Calculated properties

crystal & space group & system & method & remark & result & experimental value \\
\hline
ordered SrZr0.5Ti0.5O3 & I4/m & - & DFT (PBE) & - & calculated direct band gap 2.558 eV & - \\
MoSeS & P-3m1 & +2.4% biaxial strain in the (0001) plane & revPBE & - & calculated band-gap energy 0.53 eV & MoSeS (Janus 1H monolayer, P3m1): optical gap = 1.75 eV (monolayer, 77 K, photoluminescence) \\
Ag1 In1 O1 & F-43m & - & SevenNet-0 (machine-learned potential) & without LO-TO splitting & ω_max(Γ) 130 cm⁻¹ & - \\
C3 Hf2 Mo2 N1 & R3m & - & LAK & doubtful: it includes the strain energy of another functional's geometry & formation energy -0.62 eV/atom & - \\
Sb2CO5 & Imm2 & - & PBE+D3(BJ) & - & mean atomic volume 13.0 Å3/atom & - \\
Ir1 Sc1 Si3 & I4mm & - & DFT (PBE) & - & formation energy -0.59 eV/atom & - \\
ordered Ge0.25Si0.75 & P3m1 & - & DFT (PBEsol) & - & mean atomic volume 21.0 Å3/atom & - \\
zinc-blende mercury selenide & - & - & DFT (r2SCAN) & without LO-TO splitting & ω_max(Γ) 116 cm⁻¹ & highest zone-centre phonon = 133 cm⁻¹ (90 K, Raman scattering) \\
In2GeSiO7 & Cm & - & DFT-LDA & - & calculated direct band gap 2.337 eV & - \\
Se1 Si1 Sr3 & P3m1 & at 1 GPa & DFT (PBE) & - & electron effective mass m* 0.36 m0 & - \\
Pb2Si3C3Sn2 & R3m & at 16 GPa & DFT (r2SCAN) & - & calculated band-gap energy 0.00 eV & - \\
Ti7 V1 & P-6m2 & +2% biaxial strain in the (0001) plane & DFT (PBE) & - & electronic DOS in a window of about ±0.2 eV centered on the Fermi energy 1.356 states/eV per atom & - \\
C5 Hf2 Si4 & R-3m & - & DFT-LDA & doubtful: it includes the strain energy of another functional's geometry & formation energy -0.24 eV/atom & - \\
BC8 silicon & - & - & DFT (r2SCAN) & - & modulus of rigidity (Hill average) 75.11 GPa; VRH-averaged elastic modulus E 177.0 GPa; relative energy vs. the Cmcm polymorph 75.88 meV atom⁻¹; VRH Poisson's ratio 0.178; Vickers hardness H_V from an empirical formula 11.34 GPa; longitudinal wave velocity of the polycrystalline aggregate 8.691 km s⁻¹ & Si (Fd-3m): shear modulus = 68.9 GPa, Young's modulus = 162 GPa, microindentation hardness = 11.27 GPa, longitudinal speed of sound = 9 km/s (anisotropic); Si (diamond, Fd-3m): Poisson's ratio = 0.22 (single crystal) \\
monoclinic barium bismuthate & C2/m & - & MS2 & doubtful: the gap is so narrow that the bands may be crossed or inverted & calculated direct band gap 1.094 eV & - \\
ordered Ge2.5Si0.5N4 & I-4 & +2% biaxial strain in the (001) plane, other dimensions held & HSE06@PBE & - & calculated direct band gap 3.347 eV & - \\
Pt2 Se6 Zr1 & P-3m1 & +2.4% biaxial strain in the (0001) plane & r2SCAN+rVV10 & - & calculated band-gap energy 0.00 eV & - \\
CoTi2Al & R3m & on the lattice of CoCu2Al & DFT (PBE) & - & average Fermi velocity 2.156 10⁵ m/s; DOS spin polarization near E_F -6.52 %; largest on-site spin moment 0.182 μ_B; direction-averaged ω_p 3.353 eV; bare in-plane plasma frequency ω_p,ab 3.786 eV; intraband plasma frequency ω_p (E ∥ c) 2.248 eV & - \\
Cu4 O2 S1 Se1 & P2 & -0.75% biaxial strain in the (001) plane & DFT (PBEsol) & - & mean atomic volume 14.0 Å3/atom & - \\
Nb1 Si4 Ti3 & Pmmm & -0.75% biaxial strain in the (100) plane & DFT (PBE) & - & electronic DOS in a window of about ±0.2 eV centered on the Fermi energy 0.622 states/eV per atom; strain energy E_s 1.241 meV atom⁻¹; mean in-plane stress (negative in compression) -1.569 GPa & - \\
Re1 S1 Se1 & - & ultrathin sheet & PET-OMAD-S (machine-learned potential) & - & mean 2D Young's modulus 86.81 N/m & - \\
ZrMoPBr & Pmm2 & - & DFT (r2SCAN) & - & electronic DOS in a window of about ±0.2 eV centered on the Fermi energy 0.342 states/eV per atom; average Fermi velocity 4.478 10⁵ m/s & - \\
ordered W0.5Mo0.5SSe & P-6m2 & -1% uniaxial strain along [1-100] & B3LYP & - & calculated band-gap energy 1.47 eV & W0.5Mo0.5SSe (alloy, P63/mmc): optical gap = 1.74 eV (nanostructure, UV-Vis absorbance) \\
Li3Fe3PdO8 & R-3m & +0.8% biaxial strain in the (0001) plane & DFT-LDA & - & calculated band-gap energy 0.00 eV & - \\